First-principles data

Q: What does HSE12 give for Hf3WO8 [Immm] (on the lattice of Ir3WO8) (remark: doubtful)?
A: The calculated direct band gap is 1.122 eV.

Q: What does DD-RSH-CAM give for In3GaP4 [P-43m]?
A: The calculated band-gap energy is 1.5 eV.
When In0.75Ga0.25P (P63mc) is measured, the band gap is 1.6 eV (nanostructure, 10 K, photoluminescence assigned to band-to-band emission).